According to SOGGA, Mn2CoFe3 (space group Cmmm, no. 65) has a net moment of 0.14 μB per atom.

According to PET-MAD-S 1.6 (machine-learned potential), B6NP5 (space group Pmm2) (-3% biaxial strain in the (001) plane) has an energy relative to the unstrained cell of 25.77 meV/atom and a mean in-plane stress, positive in tension of -13.43 GPa.

According to MACE-MPA-0 (machine-learned potential), MgSn3N4 (space group I4/mmm, no. 139) has an elastic constant C44 of 54.88 GPa, a Poisson's ratio (Hill average) of 0.319, a longitudinal speed of sound in a polycrystal of 5.401 km/s, a transverse speed of sound in a polycrystal of 2.785 km/s and an elastic Debye temperature of 392.3 K.

Measurements on C5H8N4O4 (Cc) find a = 16.047, b = 5.028, c = 10.388 Å (single crystal, 100 K, single-crystal X-ray diffraction, on the paper's own axes). At the r2SCAN+D3(BJ) level, C5H8N4O4 (space group Cc, no. 9) (P = 4 GPa) (remark: doubtful: two programs disagree under rVV10) shows a lattice constant a of 15.73 Å.

According to DFT (PBEsol), Yb4Sb2O (space group I4/mmm, no. 139) has a volume of 23.7 Å³ per atom.

At the WC level, PdPt2Sb2 (space group R-3m) (-2% uniaxial strain along [11-20]) shows a density of states within about 0.2 eV of the Fermi level of 0.376 states/eV per atom.

At the DFT (PBEsol) level, DyRuNi (space group Imma, no. 74) shows a density of states within about 0.2 eV of the Fermi level of 2.699 states/eV per atom, a spin polarisation near the Fermi level of -70.50 % and a largest spin moment on one atom of 4.701 μB.

At the PET-MAD-S 1.6 (machine-learned potential) level, Pt2PN3 (space group P2_1, no. 4) shows a bulk modulus of 228 GPa.

According to DFT (PBEsol), CsRhS2 (space group R-3m, no. 166) has a mean electron mass of 0.36 electron masses.

At the HSE06 hybrid DFT level, MnGaAl2 (space group I4/mmm) (remark: doubtful) shows a lowest optical phonon at the zone centre (negative if imaginary) of 136.0 cm⁻¹.

According to HSE06 hybrid DFT, C3Si (space group Pmma) (+4.5% biaxial strain in the (001) plane) has a lattice constant a of 2.914 Å, a lattice constant b of 2.926 Å, a lattice constant c of 7.952 Å, a density of 3.140 g/cm³, a mean distance to the nearest neighbour of 1.732 Å and a shortest distance from C to its first shell of neighbours of 1.692 Å.

At the r2SCAN+D3(BJ) level, ScInTe3 (space group Cmc21) (-1.5% uniaxial strain along [100]) shows a volume of 32.8 Å³ per atom.